tetragonal TaIr₂Al in No. 123 | r2SCAN | volume: 14.6 A^3/atom
antifluorite Na₂Te | PBEsol | volume: 31.8 A^3/atom [experiment: volume = 32.42 Å³/atom (diffraction)]
rhombohedral InAlP₂ in No. 166 | GFN1-xTB (tight binding) (remark: doubtful: it relaxed to a cell whose proportions differ from the given one's by over 8%) | volume: 18.6 A^3/atom
In2GaN3 in P-3m1 | PET-OMat-S (machine-learned potential) | formation energy per atom: 0.20 eV atom⁻¹
MgCdGe2O6 in R3 | PBEsol | density: 5.944 g/cm3 | average nearest-neighbor distance: 1.933 Å | lattice constant a: 5.061 Å | unit-cell edge length c: 14.28 Å | average nearest-neighbor distance around Cd (CN = 6): 2.309 Å | average nearest-neighbor distance around Mg (CN = 6): 2.134 Å
trigonal AuAg₂Cd in No. 164 | PBEsol | volume: 17.4 A^3/atom
antifluorite Li₂Se in No. 225 | r2SCAN | electron effective mass: 0.37 m0
tetragonal La₂BiSb in No. 123 | PW91 (remark: doubtful: it includes the strain energy of another functional's geometry) | mixing energy relative to LaSb and LaBi in the Fm3̄m structure: 3.283 meV atom⁻¹
AuCd-type MoPt, ε_biax = +0.75% in the (010) plane | PBEsol | total EPC strength λ: 0.518 | electronic mean free path at T = 300 K: 5.467 nm
trigonal Pb₂HgTe₃ in No. 164 | HSEsol | calculated electronic band gap: 0.00 eV
cubic perovskite CsCdCl₃ | r2SCAN (remark: doubtful) | hole effective mass (harmonic mean over directions): 0.631 m0
3C-SiC, pressure: 2 GPa | rev-vdW-DF2 | volume: 10.4 A^3/atom [experiment: SiC (F-43m) at ambient pressure: volume = 10.35 Å³/atom (diffraction)]
cubic SrCl₂ | PBEsol | volume: 27.4 A^3/atom [experiment: volume = 28.30 Å³/atom (diffraction)]
cubic CaH₂ in No. 225 | revTPSS | volume: 13.3 A^3/atom [experiment: CaH2 (Pnma): volume = 12.23 Å³/atom (293 K, diffraction)]
CaSi2 in I4/mmm | MACE-MPA-0 (machine-learned potential) | volume: 24.0 A^3/atom [experiment: CaSi2 (P-3m1): volume = 22.25 Å³/atom (diffraction)]
GaAs, pressure: 6 GPa | GW (G0W0 from PBE) | calculated electronic band gap: 1.65 eV [experiment: GaAs (zincblende, F-43m) at ambient pressure: band gap = 1.43 eV]